| Crystal | Space group | Theory | Remark | Highest phonon wavenumber at q = 0 (without LO–TO splitting) [cm^-1] | lab value |
|---|---|---|---|---|---|
| MgCN2 | R-3m | r2SCAN+rVV10 | without LO-TO splitting | 2143 | - |
| MgAl2O4 | I-42m | r2SCAN | without LO-TO splitting | 721 | MgAl2O4 (cubic spinel, Fd-3m): highest zone-centre phonon 768 cm⁻¹ (single crystal, confocal Raman) |
| tetragonal thallium indium diselenide | I4/mcm | r2SCAN+rVV10 | without LO-TO splitting | 235 | - |
| Mg2V3S5 | C2/m | r2SCAN | without LO-TO splitting | 360 | - |